Simulation summary

DFT-r2SCAN predicts that Ga₃Pd₂La (space group P6/mmm, hexagonal) has a cell volume per atom of 18.3 Å³/atom. As measured, it has a volume of 18.29 Å³/atom (diffraction). DFT-r2SCAN predicts that Mo₁₄Rb₄N₂₁ (space group P6̄, hexagonal) has a cell volume per atom of 12.8 Å³/atom. r²SCANh predicts that Al₄Zn₇Cd₃Se₁₅ (space group P1, triclinic) has a cell volume per atom of 24.7 Å³/atom. r²SCAN+rVV10 gives Bi2O3 (space group Pnma) a cell volume per atom of 17.4 Å³/atom. When Bi2O3 (P-421c) is measured, the volume is 16.91 Å³/atom (diffraction). DFT-r2SCAN gives TaNb2Pb (space group P4/nmm) a cell volume per atom of 21.1 Å³/atom. DFT-r2SCAN gives Tc₃P (space group C2/m, monoclinic) a cell volume per atom of 13.3 Å³/atom. DFT-r2SCAN predicts that Mn₂Nb₃Si₃ (space group Cmcm, orthorhombic) has a cell volume per atom of 14.6 Å³/atom. r²SCAN+rVV10 gives CsCuSnSe3 (space group Cmcm) a cell volume per atom of 27.5 Å³/atom.